{"compound": "rhombohedral PtI₂", "space_group": "R3̄, #148", "method": "r²SCAN+rVV10", "ρ_calc [g/cm^3]": 7.45, "atomization energy per atom [eV per atom]": 3.07, "expt.": "PtI2 (P21/c): density 7.65 g/cm³; PtI2 (phase not stated): cohesive energy 2.87 eV per atom (heats of formation)"}
{"compound": "rhombohedral Fe₃CrO₆", "space_group": "R3̄, #148", "system": "element: Fe", "method": "PBEsol+U+V", "average Hubbard interaction ⟨U⟩ by the linear-response (LR) method [eV]": 6.13, "mean linear-response V (metal–ligand) [eV]": 1.04, "d character of the VBM (PBEsol+U+V) [%]": 17}
{"compound": "tetragonal TlLaOS₂", "space_group": "P4/nmm, #129", "method": "r²SCANh", "calculated bandgap energy [eV]": 2.1}
{"compound": "calcite-type AlBO₃", "space_group": "R3̄c, #167", "method": "DD-RSH-CAM", "calculated excess of the smallest direct bandgap over the fundamental bandgap at the DD-RSH-CAM level [eV]": 0.11}
{"compound": "tetragonal Sb₂Te₃", "space_group": "P4/m, #83", "method": "hybrid DFT (HSE06)", "calculated bandgap energy [eV]": 0.0, "expt.": "Sb2Te3 (phase not stated): band gap 0.3 eV (approximate value, p-type)"}
{"compound": "NaBiMo2O8", "space_group": "I-4", "method": "hybrid DFT (HSE06)", "calculated bandgap energy [eV]": 3.6}
{"compound": "orthorhombic CsMgFeTe₃", "space_group": "Cmcm, #63", "method": "hybrid DFT (HSE06)", "net magnetization [μB/atom]": 0.0}
{"compound": "rhombohedral Cs₂NaAu₃Bi₂", "space_group": "R3m, #160", "method": "r²SCAN+rVV10", "net magnetization [μB/atom]": 0.0}
{"compound": "monoclinic Rb₃Lu₂CrO₆", "space_group": "C2/m, #12", "method": "DFT (r2SCAN)", "remark": "the magnetic order is undecided", "net magnetization [μB/atom]": 0.2}
{"compound": "rhombohedral U₂PS", "space_group": "R3̄m, #166", "method": "r²SCAN+rVV10", "exothermicity of the reaction with ice [eV per molecule]": 2.93}
{"compound": "rhombohedral Zr₂Mn₃Cu", "space_group": "R3̄m, #166", "method": "DFT (r2SCAN)", "calculated bandgap energy [eV]": 0.0}
{"compound": "tetragonal KSrRuO₄", "space_group": "P4/nmm, #129", "method": "r²SCAN+rVV10", "enthalpy of formation [eV per atom]": -2.0}
{"compound": "rhombohedral SrSiF₆", "space_group": "R3̄m, #166", "method": "r²SCAN+rVV10", "volume per atom [Å^3/atom]": 11}
{"compound": "orthorhombic MoNBr₂", "space_group": "Ama2, #40", "method": "r²SCAN+rVV10", "calculated bandgap energy [eV]": 1.4}
{"compound": "tetragonal Sr₅Fe₂O₉", "space_group": "I4/mmm, #139", "method": "DFT (r2SCAN)", "enthalpy of formation [eV per atom]": -2.6}
{"compound": "triclinic (Se₇S)(SCl₂)(SeCl₂)", "space_group": "P1, #1", "method": "r²SCAN+rVV10", "net magnetization [μB/atom]": 0.0}
{"compound": "MoCl3", "space_group": "P63/mcm", "method": "r²SCAN+rVV10", "net magnetization [μB/atom]": 0.8}
{"compound": "monoclinic Cu(OH)F", "space_group": "P2₁, #4", "method": "r²SCAN+rVV10", "volume per atom [Å^3/atom]": 9, "expt.": "Cu(OH)F (P21/c): volume 9.87 Å³/atom (diffraction)"}
{"compound": "tetragonal CsCl₅", "space_group": "I4/mmm, #139", "method": "r²SCAN+rVV10", "calculated bandgap energy [eV]": 2.4}
{"compound": "trigonal NaLaO₂", "space_group": "P3m1, #156", "method": "DFT (r2SCAN)", "volume per atom [Å^3/atom]": 18}
{"compound": "Mn2O2(SeO4)", "space_group": "C2", "method": "DFT (r2SCAN)", "volume per atom [Å^3/atom]": 12}
{"compound": "orthorhombic GaNbO₄", "space_group": "Pnc2, #30", "method": "DFT (r2SCAN)", "ρ_calc [g/cm^3]": 5.90, "ΔE vs. competing phases [meV atom⁻¹]": 22, "atomization energy per atom [eV per atom]": 5.98}
{"compound": "CuP2O6", "space_group": "I4122", "method": "DFT-PBE", "ρ_calc [g/cm^3]": 1.47, "atomization energy per atom [eV per atom]": 4.99}
{"compound": "trigonal NaCaC₉", "space_group": "P3̄m1, #164", "system": "compare: mixture", "method": "DFT-PBEsol", "PBEsol equilibrium volume [Å^3/atom]": 12.16, "PBEsol formation enthalpy ΔHf at 0 K [eV per atom]": -0.049}
{"compound": "tetragonal TlBr", "space_group": "I4₁md, #109", "method": "PET-MAD, harmonic (on a structure that the potential relaxed and DFT didn't)", "MLIP-predicted lowest ω_opt(Γ) (< 0 if imaginary) [cm-1]": 23, "ω_max(Γ) (MLIP, no LO-TO splitting) [cm-1]": 92, "minimum phonon frequency over cell-doubling q-points with a machine-learned interatomic potential (negative values denote imaginary frequencies) [cm-1]": -4, "highest phonon frequency from a machine-learned interatomic potential [cm-1]": 121}
{"compound": "orthorhombic CoFe₂O₄", "space_group": "Imma, #74", "method": "DFT (r2SCAN)", "ρ_calc [g/cm^3]": 5.42, "atomization energy per atom [eV per atom]": 5.18, "expt.": "CoFe2O4 (Fd-3m): density 5.3 g/cm³ (given as specific gravity)"}
{"compound": "monoclinic Cs₂Cr₂Cl₅F", "space_group": "Cc, #9", "method": "r²SCAN+U", "calculated bandgap energy [eV]": 1.5}
{"compound": "monoclinic Sr₄SiIBr₃", "space_group": "C2/m, #12", "method": "DFT (r2SCAN)", "net magnetization [μB/atom]": 0.0}
{"compound": "monoclinic FeTiSiO₅", "space_group": "C2/c, #15", "method": "DFT (r2SCAN)", "volume per atom [Å^3/atom]": 11}
{"compound": "trigonal Lu₃Al₅C₆", "space_group": "P3m1, #156", "method": "r²SCAN+D3", "volume per atom [Å^3/atom]": 12}
{"compound": "orthorhombic ScTiO₃", "space_group": "Pnma, #62", "method": "DFT (r2SCAN)", "net magnetization [μB/atom]": 0.2}
{"compound": "LuAsO3", "space_group": "R3m", "method": "r²SCAN+rVV10", "ρ_calc [g/cm^3]": 6.10, "ΔE vs. competing phases [meV atom⁻¹]": 90, "atomization energy per atom [eV per atom]": 5.83}